DFT results

- NaCl-type sodium bromide, under biaxial strain of -0.5% in the (110) plane: WC calculated minimum direct band gap 4.085 eV [observed: unstrained NaBr (Fm-3m): band gap = 7.1 eV]
- zinc-blende ZnSe: GW (G0W0 from PBE) calculated minimum direct band gap 2.365 eV [observed: band gap = 2.58 eV (298 K, direct)]
- silicon dioxide (SiO$_2$) [Cc, #9], at p = 9 GPa: GW (G0W0 from PBE) calculated minimum direct band gap 9.215 eV [observed: SiO2 (P42/mnm) at ambient pressure: optical gap = 8.75 eV (single crystal, 290 K, optical absorption threshold)]
- rock-salt lead(II) selenide [Fm$\bar{3}$m, #225], uniaxial [001] strain of +2.4%: DFT (PBEsol) calculated minimum direct band gap 0.223 eV [observed: unstrained PbSe (rocksalt, Fm-3m): smallest direct gap = 0.29 eV (300 K, direct)]
- 3C-silicon carbide [F$\bar{4}$3m, #216], uniaxial [110] strain of +2.4%: DFT (PBEsol) calculated minimum direct band gap 4.234 eV [observed: unstrained SiC (cubic, F-43m): smallest direct gap = 6.0 eV (300 K)]
- wurtzite aluminum nitride, under biaxial strain of +2% in the (0001) plane: r2SCAN+rVV10 calculated minimum direct band gap 4.486 eV [observed: unstrained AlN (wurtzite, P63mc): band gap = 6.2 eV (300 K, direct)]
- zinc-blende ZnS [F$\bar{4}$3m, #216]: DFT (PBEsol) calculated minimum direct band gap 2.095 eV [observed: band gap = 3.84 eV (β, zincblende)]
- ordered Ga$_{0.75}$Al$_{0.25}$Sb [P$\bar{4}$m2, #115]: HSE06@PBE calculated minimum direct band gap 0.977 eV
- ordered Hg$_{0.5}$Mg$_{0.5}$S [P3m1, #156]: HSE06@PBE calculated minimum direct band gap 1.750 eV
- B3 beryllium selenide: HSE06@PBE calculated minimum direct band gap 5.502 eV [observed: smallest direct gap = 5.5 eV (zincblende, direct gap at zone centre)]
- 2H-tin(IV) sulfide [P$\bar{3}$m1, #164], under biaxial strain of -0.5% in the (0001) plane: B3LYP calculated minimum direct band gap 3.088 eV [observed: unstrained SnS2 (CdI2 type, P-3m1): smallest direct gap = 2.88 eV (single crystal, forbidden direct transitions, optical absorption)]
- rock-salt BaS [Fm-3m], -0.8% biaxial strain in the (110) plane: GW (G0W0 from PBE) calculated minimum direct band gap 3.478 eV [observed: unstrained BaS (NaCl type, Fm-3m): smallest direct gap = 3.94 eV (single crystal, 2 K, direct gap at X point)]
- cesium peroxide (CsO) [Immm, #71]: HSE06@PBE calculated minimum direct band gap 3.433 eV
- Na2Te [Fm-3m]: GW (G0W0 from LDA) calculated minimum direct band gap 3.366 eV
- B$_2$GaN$_2$P [I$\bar{4}$m2, #119], under biaxial strain of +3.6% in the (001) plane: DFT (r2SCAN) calculated minimum direct band gap 1.298 eV
- zinc(II) oxide (ZnO) [F$\bar{4}$3m, #216]: HSEsol calculated minimum direct band gap 2.285 eV [observed: band gap = 3.27 eV (zinc blende)]